| compound | case | lab value | method | result |
|---|---|---|---|---|
| BiSbSe$_{3}$ | ultrathin sheet | - | PBE+D3(BJ) | electron effective mass 0.12 m₀ |
| B2 RuAl | - | shear modulus 106 GPa (polycrystal, experimental column of Table 8), Young's modulus 267 GPa (B2) | DFT-PBE | electronic density of states near the Fermi level (within about 0.2 eV) 0.805 states/eV per atom; mean carrier speed at the Fermi energy 5.487 10⁵ m/s; Hill shear modulus 108.2 GPa; polycrystalline Young's modulus (Hill) 276.1 GPa; C$_{11}$ 320.2 GPa; C$_{12}$ 147.6 GPa |